Formula  Space group  Case  measured  Method  Remark  Result
hexagonal BaAg$_2$  P6/mmm  (11$\bar{2}$0) slab, 14.4 Å film  -  HSE12  -  DOS near E$_F$ (about ±0.2 eV) 0.277 states/eV per atom
3R delafossite YCuO$_2$  -  phosphorus at the oxygen position, 1 in 26  undoped YCuO2 (phase not stated): optical gap 3.5 eV  HSE06  doubtful: the run may have ended in a false, metastable or unconverged electronic or spin state  calculated widest band gap in the vicinity of the Fermi level 2.576 eV; calculated energy of the lowest unoccupied state relative to the highest occupied state 0.000 eV
rhombohedral Y$_4$Ag$_2$InGa  R$\bar{3}$m  (11$\bar{2}$0) slab, 5.1 Å film  -  r2SCAN+D3(BJ)-ATM  -  work function φ 3.51 eV
RhAsTe  Pca21  -  -  HSEsol  -  calculated energy band gap 0.95 eV
tetragonal Pb$_2$SeTe  P4/nmm  (100) slab, 8.9 Å film  bulk PbSe0.5Te0.5 (alloy, Fm-3m): band gap 0.3 eV (300 K, optical gap)  HSE12  -  calculated E$_g$^dir 1.633 eV
trigonal In$_5$AlN$_5$As  P3m1  neutral interstitial indium, 36-atom cell  -  PBEsol  -  calculated energy of the lowest unoccupied state relative to the highest occupied state 0.000 eV
cubic NaBaSrO$_6$I  F$\bar{4}$3m  -  -  r2SCAN  doubtful: it includes the strain energy of another functional's geometry  ΔH$_{mix}$ relative to NaBa$_2$O$_6$I (Fm$\bar{3}$m) and NaSr$_2$O$_6$I (Fm$\bar{3}$m) 6.767 meV atom⁻¹
monoclinic WMoSSe$_3$  Pm  -  -  rev-vdW-DF2  doubtful  average electron effective mass 0.66 m₀
rhombohedral MgIn$_2$HfO$_6$  R3  neutral vacancy on the indium sublattice (site 1 of 2), 40-atom cell  -  HSE06  -  calculated widest band gap in the vicinity of the Fermi level 2.030 eV; calculated energy of the lowest unoccupied state relative to the highest occupied state 1.895 eV; cell spin magnetic moment 3 Bohr magnetons; highest spin magnetic moment among all atomic sites 0.715 Bohr magnetons
CaHI  -  ultrathin sheet  -  r2SCAN  -  electron affinity (EA) 2.48 eV
trigonal MnS$_2$O$_6$F$_2$  P$\bar{3}$  neutral vacancy on the fluorine sublattice, 33-atom cell, from the pure elements  -  optPBE-vdW  doubtful: it includes the strain energy of another functional's geometry  defect formation energy 2.89 eV
rhombohedral GdTlTe$_2$  R$\bar{3}$m  (11$\bar{2}$0) slab, 8.8 Å film  -  r2SCAN  -  net magnetic moment μ 1.75 μ_B/atom
tetragonal H$_4$NI  -  tellurium at the iodine position, 1 in 8  -  optB86b-vdW  -  cell spin magnetic moment 1.001 Bohr magnetons; highest spin magnetic moment among all atomic sites 0.405 Bohr magnetons
tetragonal MnReAl  I4mm  -  -  RPA@r2SCAN  -  ΔH$_{mix}$ relative to Mn$_2$Al (I4/mmm) and Re$_2$Al (I4/mmm) 7.893 meV atom⁻¹
Heusler NbCo$_2$Al  Fm$\bar{3}$m  germanium at the aluminum position, 1 in 8  -  MACE-MPA-0 (machine-learned potential)  -  substitution energy 0.75 eV
WRhNi6  I4/mmm  -  -  r2SCAN+SOC  -  DOS near E$_F$ (about ±0.2 eV) 0.968 states/eV per atom; highest spin magnetic moment among all atomic sites 0.652 Bohr magnetons; largest magnitude of the atomic orbital moment μ$_L$ 0.049 Bohr magnetons
hexagonal TaPd$_3$  P6$_3$/mmc  -  TaPd3 (I4/mmm): formation enthalpy -144.4 kJ/mol (direct synthesis calorimetry at 1473 K)  vdW-DF3-opt2  -  enthalpy of formation -0.46 eV/atom
AuCu3-type UPb$_3$  -  -  ordered moment 1.7 μB (polycrystal, for U, 4.2 K, powder neutron diffraction)  PBEsol+SOC  not the ground state; doubtful  DOS near E$_F$ (about ±0.2 eV) 1.607 states/eV per atom; highest spin magnetic moment among all atomic sites 1.688 Bohr magnetons; largest magnitude of the atomic orbital moment μ$_L$ 2.940 Bohr magnetons
Gd2S3  Pnma  (001) surface, 15.1 Å film  -  HSE12  -  electron affinity (EA) 3.22 eV
monoclinic ScBiO$_4$  P2/c  (001) slab, 5.3 Å film  -  HISS  -  electron affinity (EA) 5.69 eV
orthorhombic Pd$_2$B  Pnnm  (001) slab, 4.7 Å film  -  r2SCAN  -  surface energy 2.03 J/m^2
hexagonal AmCl$_3$  P6$_3$/m  neutral oxygen interstitial, 24-atom cell, from the pure elements  -  HSE06  doubtful: it includes the strain energy of another functional's geometry  defect formation energy 2.67 eV
CaIrO3-type MgGeO$_3$  -  indium at the germanium position, 16.7% In  -  r2SCAN+D3(BJ)  -  cell spin magnetic moment 1 Bohr magnetons; highest spin magnetic moment among all atomic sites 0.177 Bohr magnetons
monoclinic Sc$_2$In$_2$GaN$_5$  C2/m  -  -  HSE06  -  calculated E$_g$^dir 2.712 eV